We ran MACE-MPA-0 (machine-learned potential) on PdPtNi2Si4 (P1) (P1 ordering, 67% unlike pairs) and found that its atomic volume is 13.5 A^3/atom.
When MgTeMoO6 (P2_12_12) ((001)-plane biaxial strain: +2%) is calculated with HSE06, the calculated band gap is 4.24 eV.
When AgPd7Al8 (Cm) is calculated with r2SCAN, the calculated band gap is 0.00 eV.
We ran DD-PBE0 on Mg2SnSiN4 (Aem2) and found that its calculated band gap is 2.99 eV.
When LaCu6As2 (P4/mmm) is calculated with PBEsol, the calculated band gap is 0.00 eV.
We ran RS-DDH on Mg3TeSe2 (Immm) (+1% biaxial strain in the (010) plane) and found that its calculated band gap is 1.58 eV.
When Nb6CoRh (Pm-3) is calculated with r2SCAN, the calculated band gap is 0.00 eV.
When TlLuTe2 (P63/mmc) is calculated with PBEsol, the GH is 21.22 GPa, the Hill Young's modulus EH is 53.34 GPa, the elastic tensor component C11 is 58.43 GPa, the elastic tensor component C12 is 21.68 GPa and the elastic tensor component C13 is 25.53 GPa.
When TiPt (P4/nmm) is calculated with PET-OMat-S (machine-learned potential), the atomic volume is 16.3 A^3/atom. In experiments on TiPt (Pm-3m), the volume is 16.26 Å³/atom (diffraction).
We ran PBEsol on MgAs2O6 (P-42_1m) and found that its atomic volume is 9.9 A^3/atom.
We ran r2SCAN on ilmenite-type ZnSiO3 (R-3) (+1.2% uniaxial strain along [0001]) and found that its conduction-band effective mass is 0.36 mₑ.
We ran SevenNet-0 (machine-learned potential) on TiTaRe4 (F-43m) and found that its formation energy from the elements is -0.24 eV/atom.
We ran HSE06+D3(BJ) on TiGeSeTe3 (Cmc2_1) (in the ZrGeSeTe3 lattice) and found that its calculated band gap is 0.98 eV.
When ZrNiSi3 (Cmmm) is calculated with HISS+SOC, the calculated band gap is 0.00 eV.
When Cs4IrS4 (C2/m) ([100] axis strained uniaxially by +3%) is calculated with HSE06 (remark: not the ground state), the total magnetic moment per atom is 0.33 μB/atom.
When Ag2CuPS4 (I-42m) is calculated with r2SCAN, the conduction-band effective mass is 0.24 mₑ.
We ran HSE06 on FeCo3Au3 (Cm) and found that its density of states N(E) averaged over approximately EF ± 0.2 eV is 0.300 states/eV per atom, its spin polarization near the Fermi level is -31.49 % and its maximum atom-resolved spin moment is 3.327 Bohr magnetons.
We ran SOGGA on Nb2WGe2 (P4/mbm) and found that its formation energy from the elements is -0.32 eV/atom.
We ran PBEsol on Ga2Al4As5P (P3m1) and found that its B0 is 74 GPa.
When Mg4CuGa (I422) (under 8 GPa) is calculated with r2SCAN, the density of states N(E) averaged over approximately EF ± 0.2 eV is 0.327 states/eV per atom.
We ran r²SCAN+D3(BJ) on C12H10Cl2HgN2O4 (P-1) (under 2 GPa) and found that its conduction-band effective mass is 3.30 mₑ.
We ran r2SCAN on ScCuPb (P-62m) ((10-10)-plane biaxial strain: -0.8%) and found that its atomic volume is 19.8 A^3/atom.
When NaCuZrS3 (Cmcm) is calculated with PBEsol, the formation energy from the elements is -1.26 eV/atom.
We ran rVV10 on orthorhombic CrI2 and found that its B0 is 19 GPa.
When Pb2ZnO2Cl2 (C2/m) ((001) in-plane biaxial strain of +3%, no out-of-plane cell relaxation) is calculated with HSE06, the calculated smallest direct gap is 3.589 eV.
When K2CaHfSe4 (P2/m) is calculated with HSE06, the calculated band gap is 1.75 eV.
When TiNbSe (P4/nmm) is calculated with LDA, the density of states N(E) averaged over approximately EF ± 0.2 eV is 0.638 states/eV per atom.
We ran PBEsol+SOC on Al3Cu4 (I4/mmm) (in the Ti3Cu4 lattice) and found that its density of states N(E) averaged over approximately EF ± 0.2 eV is 0.198 states/eV per atom.
We ran r2SCAN on SrCuCd2F8 (Cmmm) and found that its maximum atom-resolved spin moment is 0.794 Bohr magnetons.
We ran PBEsol on V5MnCo4 (P4/mmm) and found that its density of states N(E) averaged over approximately EF ± 0.2 eV is 0.984 states/eV per atom, its spin polarization near the Fermi level is 60.13 %, its GH is 81.04 GPa, its Hill Young's modulus EH is 217.9 GPa, its elastic tensor component C11 is 321.5 GPa and its elastic tensor component C12 is 183.9 GPa.
We ran PBEsol on Y6FeSb2 (P-62m) and found that its total magnetic moment per atom is 0.03 μB/atom.
We ran PBEsol on V3Nb3Ge2Si (P-62m) (non-spin-polarized) and found that its density of states N(E) averaged over approximately EF ± 0.4 eV is 1.007 states/eV per atom and its ΔE with respect to the FM-initialized state is 13.33 meV per V atom.